Relaxed structures from a DFT study of CdTe (F-43m) with Al on 1.56% of the Cd sites (2.3×10²⁰ cm⁻³); periodic array of neutral dopants, at the undoped r2SCAN+rVV10 lattice

They can include metastable forms, forms that only their symmetry keeps from distorting, and reference structures, such as a clean host or a free molecule. Many lattices were held, and may come from another functional.

A doped cell (1 Al, 63 Cd and 64 Te atoms), relaxed in r2SCAN on the undoped crystal's lattice:
128
Lattice="0 13.0339 13.0339 13.0339 0 13.0339 13.0339 13.0339 0" pbc="T T T"
Al 0 0 0
Cd 6.517 6.517 0.006
Te 1.534 1.534 1.534
Te 11.5 11.5 1.534
Te 4.87 4.87 1.626
Te 8.164 8.164 1.626
Te 4.87 1.626 4.87
Te 1.626 4.87 4.87
Te 8.146 4.888 4.888
Te 4.888 8.146 4.888
Te 11.408 8.164 4.87
Te 8.164 11.408 4.87
Te 14.659 11.409 4.897
Te 11.409 14.659 4.897
Cd 6.517 0.006 6.517
Cd 0.006 6.517 6.517
Cd 6.517 6.517 6.517
Cd 13.028 6.517 6.517
Cd 9.776 9.776 6.518
Cd 6.517 13.028 6.517
Cd 13.034 13.034 6.537
Cd 16.291 16.291 6.518
Te 4.888 4.888 8.146
Te 8.146 8.146 8.146
Te 14.658 8.145 8.145
Te 11.402 11.402 8.15
Te 17.923 11.41 8.145
Te 8.145 14.658 8.145
Te 14.666 14.666 8.15
Te 11.41 17.923 8.145
Te 8.164 1.626 8.164
Te 11.408 4.87 8.164
Te 1.626 8.164 8.164
Te 4.87 11.408 8.164
Cd 9.776 6.518 9.776
Cd 6.518 9.776 9.776
Cd 13.036 9.777 9.777
Cd 9.777 13.036 9.777
Cd 16.29 13.032 9.777
Cd 13.032 16.29 9.777
Cd 19.55 16.291 9.776
Cd 16.291 19.55 9.776
Te 8.164 4.87 11.408
Te 14.659 4.897 11.409
Te 11.402 8.15 11.402
Te 17.923 8.145 11.41
Te 4.87 8.164 11.408
Te 8.15 11.402 11.402
Te 14.663 11.405 11.405
Te 21.171 11.409 11.409
Te 4.897 14.659 11.409
Te 11.405 14.663 11.405
Te 17.918 14.666 11.402
Te 8.145 17.923 11.41
Te 14.666 17.918 11.402
Te 11.409 21.171 11.409
Te 11.5 1.534 11.5
Te 1.534 11.5 11.5
Cd 6.517 6.517 13.028
Cd 13.034 6.537 13.034
Cd 9.777 9.777 13.036
Cd 16.29 9.777 13.032
Cd 6.537 13.034 13.034
Cd 13.034 13.034 13.034
Cd 19.531 13.034 13.034
Cd 9.777 16.29 13.032
Cd 16.29 16.29 13.036
Cd 13.034 19.531 13.034
Cd 22.815 16.286 13.062
Cd 16.286 22.815 13.062
Te 11.409 4.897 14.659
Te 8.145 8.145 14.658
Te 14.666 8.15 14.666
Te 4.897 11.409 14.659
Te 11.405 11.405 14.663
Te 17.918 11.402 14.666
Te 8.15 14.666 14.666
Te 14.663 14.663 14.663
Te 21.171 14.659 14.659
Te 11.402 17.918 14.666
Te 17.923 17.923 14.658
Te 14.659 21.171 14.659
Cd 16.291 6.518 16.291
Cd 13.032 9.777 16.29
Cd 19.55 9.776 16.291
Cd 9.777 13.032 16.29
Cd 16.29 13.036 16.29
Cd 22.815 13.062 16.286
Cd 6.518 16.291 16.291
Cd 13.036 16.29 16.29
Cd 19.544 16.298 16.298
Cd 26.04 16.286 16.286
Cd 9.776 19.55 16.291
Cd 16.298 19.544 16.298
Cd 22.804 19.558 16.298
Cd 13.062 22.815 16.286
Cd 19.558 22.804 16.298
Cd 16.286 26.04 16.286
Te 11.41 8.145 17.923
Te 8.145 11.41 17.923
Te 14.666 11.402 17.918
Te 11.402 14.666 17.918
Te 17.923 14.658 17.923
Te 14.658 17.923 17.923
Te 21.181 17.921 17.921
Te 17.921 21.181 17.921
Cd 16.291 9.776 19.55
Cd 13.034 13.034 19.531
Cd 9.776 16.291 19.55
Cd 16.298 16.298 19.544
Cd 22.804 22.804 19.544
Cd 22.804 16.298 19.558
Cd 19.551 19.551 19.551
Cd 16.298 22.804 19.558
Te 11.409 11.409 21.171
Te 14.659 14.659 21.171
Te 17.921 17.921 21.181
Te 21.181 21.181 21.181
Cd 16.286 13.062 22.815
Cd 13.062 16.286 22.815
Cd 19.558 16.298 22.804
Cd 22.804 19.544 22.804
Cd 16.298 19.558 22.804
Cd 19.544 22.804 22.804
Cd 26.04 22.815 22.815
Cd 22.815 26.04 22.815
Cd 16.286 16.286 26.04
Cd 22.815 22.815 26.04
